Computed values

Crystal & Symmetry & Theory & Atomic volume [Å³/atom] & measured \\
\hline
HfCuSi$_{2}$ & #129 & DFT-PBEsol & 14.8 & - \\
Be$_{2}$PH & #166 & r²SCAN+rVV10 & 12.0 & - \\
rutile RhO$_{2}$ & - & DFT (r2SCAN) & 10.4 & - \\
chalcopyrite CdSnP2 & I-42d & DFT (r2SCAN) & 25.5 & - \\
InS & R-3m & HSE06+D3 & 25.5 & InS (Pnnm): volume 23.29 Å³/atom (diffraction) \\
MoF$_{3}$ & #221 & r²SCAN+U & 17.4 & volume 14.81 Å³/atom (diffraction) \\
Cu$_{4}$AlSi & #156 & DFT (r2SCAN) & 12.1 & - \\
K8Bi3Ta5O24 & C2/m & hybrid DFT (HSE06) & 15.3 & - \\